DFT results

When the (11-20) facet of ordered In0.5Ga0.5As0.5Sb0.5 in P3m1, No. 156 (6.4 Å film) is calculated with PET-OMat-S (machine-learned potential), the surface energy is 0.29 J/m2.

When Ta on the Hf site (Ta(Hf)) in ordered Hf0.25Zr0.75N in Pm-3m, No. 221 (1 in 4) is calculated with GGA-PBEsol, the N(E) within ~0.4 eV of EF is 0.301 states/eV per atom.

We ran GGA-PBE on CsKAgSbCl6 in F-43m, No. 216 and found that its directional harmonic mean hole mass ⟨1/mh*⟩⁻¹ is 0.367 m_0.

When K3AuSi4 in Pmmn, No. 59 is calculated with optB88-vdW (remark: doubtful: it includes the strain energy of another functional's geometry), the formation enthalpy is -0.18 eV per atom.

When rhombohedral K2Sn2O3 in R-3m is calculated with GGA-PBE, the average volume per atom is 22.5 A^3/atom. Experimentally, it has a volume of 21.28 Å³/atom (diffraction).

We ran GGA-PBEsol on the (001) facet of CoFe in Imma, No. 74 (4.0 Å film) and found that its calculated band-gap energy is 0.00 eV. Measurements on bulk CoFe (phase not stated) find a band gap of 0 eV (metallic, no gap).

We ran GGA-PBE on the (10-10) facet of tungsten mononitride in P63mc, No. 186 (7.5 Å film) (remark: doubtful: it includes the strain energy of another functional's geometry) and found that its surface energy is 1.31 J/m2.

When a neutral Ni vacancy (V(Ni)) in Co3NiSi4 in R3, No. 146 (32-atom cell, from the pure elements) is calculated with LDA (remark: doubtful: it includes the strain energy of another functional's geometry), the formation energy is 1.39 eV.

When a (110) film of WGeSi (about 9 Å thick) is calculated with SCAN, the calculated band-gap energy is 0.00 eV.

We ran SevenNet-l3i5 (machine-learned potential) on ordered Ga0.5Al0.5ScO3 in R3, No. 146 and found that its average volume per atom is 10.5 A^3/atom.

We ran LDA on the (111) facet of delta-titanium dihydride (7.7 Å film) (remark: doubtful: it includes the strain energy of another functional's geometry) and found that its surface energy is 1.85 J/m2.

When the (001) facet of Ta2VC3 in Immm, No. 71 (18.5 Å film) is calculated with r²SCAN, the N(E) within ~0.2 eV of EF is 0.491 states/eV per atom.

When the (11-20) surface of Ge2SiC in P3m1 (3.6 Å film) is calculated with GGA-PBE, the E_vac − EF is 4.29 eV.

When the (001) surface of Ni in Fm-3m (10.6 Å film) is calculated with r²SCAN (remark: doubtful), the density of states at the Fermi level is 1.198 states/eV per atom.

We ran LDA on a sheet of ordered Zr0.75Ti0.25Se2 in Pmm2, No. 25 (1 layer) and found that its calculated band-gap energy is 0.30 eV.

We ran GGA-PBEsol on the (110) surface of rock-salt MgSe in Fm-3m (11.7 Å film) and found that its surface energy is 0.80 J/m2.